compound, symmetry, method, mean atomic volume [Å^3/atom], experiment
orthorhombic In11Sr3, "Immm, no. 71", r2SCAN meta-GGA, 28.4, "volume 28.10 Å³/atom (170 K, diffraction)"
orthorhombic MoGe2, -, r2SCAN meta-GGA, 15.7, volume 15.65 Å³/atom (diffraction)
monoclinic ScSr2SbO6, -, HSE06 hybrid DFT, 13.0, -
orthorhombic CdTbCsSe3, "Cmcm, no. 63", r2SCAN meta-GGA, 32.2, "volume 31.23 Å³/atom (153 K, diffraction)"
monoclinic ordered Mg0.25Zn0.75O, "Cm, no. 8", r2SCAN meta-GGA, 11.8, -
rhombohedral Ba3As2O8, "R-3m, no. 166", r2SCAN meta-GGA, 15.8, volume 15.63 Å³/atom (diffraction)
V2N, Pnnm, r2SCAN meta-GGA, 10.3, -
tetragonal CdHg2MgTe4, "I-42m, no. 121", HSE06 hybrid DFT, 34.9, -